Simulation summary

1. NaAu2 (Fd-3m, No. 227): revPBE+D3(BJ) mean atomic volume 19.6 A^3/atom; vs measured: volume = 20.16 Å³/atom (diffraction)
2. LaPb3 (Pm-3m): r2SCAN mean atomic volume 30.3 A^3/atom; vs measured: volume = 30.16 Å³/atom (diffraction)
3. rocksalt scandium mononitride, (001) biaxial strain, ε = +2.25%: PBEsol mean atomic volume 11.5 A^3/atom; vs measured: unstrained ScN (Fm-3m): volume = 11.39 Å³/atom (diffraction)
4. rocksalt sodium bromide (Fm-3m, No. 225): LDA mean atomic volume 24.6 A^3/atom; vs measured: volume = 26.64 Å³/atom (diffraction)
5. NbMo (Pm-3m, No. 221): PBE mean atomic volume 17.0 A^3/atom
6. half-Heusler hafnium nickel tin (F-43m, No. 216): PW91 mean atomic volume 19.1 A^3/atom; vs measured: volume = 18.77 Å³/atom (diffraction)
7. boron nitride (BN) (F-43m, No. 216), (001) biaxial strain, ε = +1.5%: GFN1-xTB (tight binding) mean atomic volume 6.0 A^3/atom; vs measured: unstrained BN (F-43m): volume = 5.91 Å³/atom (diffraction)
8. LaAuGe (P63mc), at 1.5 GPa: PBEsol mean atomic volume 22.6 A^3/atom; vs measured: LaAuGe (P63mc) at ambient pressure: volume = 23.45 Å³/atom (diffraction)